Calculated properties

Compound; Space group; System; Theory; Remark; Result; experimental value
B1 tantalum carbide; -; -; optB88-vdW; -; "DOS within ~0.2 eV of EF 0.328 states/eV per atom; mean carrier speed at the Fermi energy 9.287 10⁵ m/s"; -
OPb2S; R-3m, no. 166; -; r2SCAN+rVV10; doubtful: it includes the strain energy of another functional's geometry; formation energy from the elements -0.9 eV per atom; -
InGaPSb; R3m; -; PET-OMat-S (machine-learned potential); -; single-crystal elastic constant C44 24.94 GPa; -
Hf3Mo2WC3N3; P31m; -2% biaxial strain in the (0001) plane; PBEsol; -; V/N 11 Å³ per atom; -
Ba2ZrTiO6; Amm2; +3% biaxial strain in the (001) plane, other dimensions held; PBEsol; -; "directionally averaged hole effective mass (harmonic mean) 1.287 mₑ; strain energy Es 25.19 meV per atom; mean in-plane stress (negative in compression) 9.265 GPa"; -
C2TeZn5; P-62m, no. 189; (0001)-plane biaxial strain: -2%; BLYP+D3; -; V/N 16 Å³ per atom; -
SnSi2O6; C2; -2.4% biaxial strain in the (100) plane; revPBE+D3(BJ); -; V/N 13 Å³ per atom; -
Hg10SSe8Te; Cm, no. 8; -; Stillinger-Weber (force field); -; V/N 28 Å³ per atom; -
CV4; Pm-3m, no. 221; -; r2SCAN; -; calculated band-gap energy 0.0 eV; -
CuFe2Se4; Fd-3m; -; SevenNet-l3i5 (machine-learned potential); -; incompressibility 85 GPa; -
Al2CS; R3m; -3.6% biaxial strain in the (0001) plane; PBE; -; "unit-cell parameter a 3.332 angstrom; c lattice constant 18.50 angstrom; mass density 2.744 g/cm³; average nearest-neighbor distance 2.015 angstrom; minimum first-shell distance around S 2.287 angstrom; first-shell S bond distance (max.) 2.639 angstrom"; -
In8S3Se5; P3m1, no. 156; -; PBE+D3(BJ); -; formation energy from the elements -0.5 eV per atom; -
Cu2LiNi; P4/mmm, no. 123; in the NiCu2Zn lattice; r2SCAN; -; net magnetization 0.0 μB per atom; -
AsGa3P2; P3m1, no. 156; -; PBEsol; -; "unit-cell parameter a 3.897 angstrom; c lattice constant 9.547 angstrom; mass density 4.577 g/cm³; average nearest-neighbor distance 2.368 angstrom"; -
Na2SiO3 (sodium metasilicate); Cmc21, no. 36; (010)-plane biaxial strain: +2%; PET-OMAD-S (machine-learned potential); -; V/N 13 Å³ per atom; unstrained Na2SiO3 (Cmc21): volume = 12.58 Å³/atom (diffraction)
reidite (zirconium silicate); I41/a, no. 88; (100)-plane biaxial strain: +1%; PBEsol; -; calculated direct band gap 4.264 eV; -